zinc(II) oxide [F$\bar{4}$3m] by DFT-PBE => CBM effective mass 0.12 m_e; vs experimental value: ZnO (P63mc): electron mass = 0.3 m_e